Compound & Symmetry & System & Theory & Remark & Result & measured \\
\hline
Mo1 Pd1 Si3 Ti1 & Amm2 & - & PBEsol & - & formation energy -0.4 eV per atom & - \\
As4 Ge1 Hg2 Si1 & Aem2 & - & r2SCAN & doubtful: it includes the strain energy of another functional's geometry & formation energy 0.0 eV per atom & - \\
Sr2Ni2SnSi3 & Cm & -1.5% uniaxial strain along [100] & r2SCAN & - & density of states within about 0.4 eV of the Fermi level 0.412 states/eV per atom; energy relative to the unstrained cell 1.448 meV/atom; uniaxial stress, positive in tension -1.574 GPa & - \\
C2H6Hg2O6S2 & C2/c & - & rVV10 & doubtful & hole mass (harmonic mean over directions) 1.209 m_e & - \\
orthorhombic Ti$_{3}$Sn & - & -4.5% biaxial strain in the (001) plane & vdW-DF-cx & - & volume 17 Å³ per atom & - \\
Al3 As2 Ga1 P2 & Pm & -3% uniaxial strain along [010] & r2SCAN & - & longest distance from Al to its first shell of neighbours 2.451 Å; mean transverse strain 0.695 % & - \\
Hf4 S6 Se4 Zr1 & P3m1 & at 1 GPa & vdW-DF & - & theoretical band gap 0.6 eV & - \\
Co6 Cu1 Ti5 & Immm & -1.5% uniaxial strain along [001] & r2SCAN & - & longest distance from Ti to its first shell of neighbours 3.109 Å; mean transverse strain 0.589 % & - \\
Sc2CuAgO4 & C2/m & - & PBEsol & - & hole mass (harmonic mean over directions) 1.291 m_e & - \\
Ba1 Ga2 Ge1 Zn1 & I-4m2 & - & PET-MAD-S 1.6 (machine-learned potential) & - & bulk modulus 52 GPa & - \\
Ni5 Ti1 & C2/m & - & MEAM (force field) & - & elastic Debye temperature 479.4 K & - \\
SrCaB4C4 & P4/nbm & - & r2SCAN & - & volume 11 Å³ per atom & - \\
F6 Hf1 Li1 Na1 & P312 & - & PET-OMat-S (machine-learned potential) & - & shear modulus (Hill average) 25.90 GPa; Young's modulus (Hill average) 66.21 GPa; elastic constant C11 77.02 GPa; elastic constant C12 31.38 GPa; elastic constant C13 35.16 GPa; elastic constant C33 92.77 GPa & - \\
As2S3 & P-1 & +1% biaxial strain in the (001) plane & HSE06+D3 & - & volume 26 Å³ per atom & unstrained As2S3 (P-1): volume 24.42 Å³/atom (diffraction) \\
Fe14 Mn1 Si1 & Cmmm & +1.5% uniaxial strain along [100] & SOGGA & - & magnetic moment 1.8 μB per atom & - \\
TaNbCN & R-3m & +3.6% uniaxial strain along [0001] & r2SCAN & - & mean transverse strain -0.917 % & - \\